Simulation summary

According to r2SCAN, tetragonal Ba3V2O5F2 (I4/mmm, #139) has a magnetization M of 0.0 μ_B/atom.
According to LDA, nickel orthosilicate spinel has a magnetization M of 0.6 μ_B/atom.
In experiments on unstrained NiTiO3 (R-3), the saturation moment per atom is 0.446 μB (in a saturating field, 1.5 K, pulsed-field magnetisation). According to PBE+U, ilmenite nickel titanate (+2.4% uniaxial strain along [1-100], other dimensions held) has a magnetization M of 0.4 μ_B/atom.
According to WC, B2 cobalt aluminide (on the lattice of CoFe) has a magnetization M of 0.0 μ_B/atom.
At the PBEsol level, tetragonal Li2MnFeO4 (I-4m2, #119) shows a magnetization M of 1.0 μ_B/atom.
According to PBE+D3(BJ), monoclinic Mo2V2S7Se (Pm, #6) has a magnetization M of 0.1 μ_B/atom.
At the WC level, TiNbO4 (I-4m2) (-1.6% uniaxial strain along [110]) shows a magnetization M of 0.1 μ_B/atom.
At the HSE06 level, monoclinic Zr3CrN4 (C2/m, #12) (at 10 GPa) shows a magnetization M of 0.0 μ_B/atom.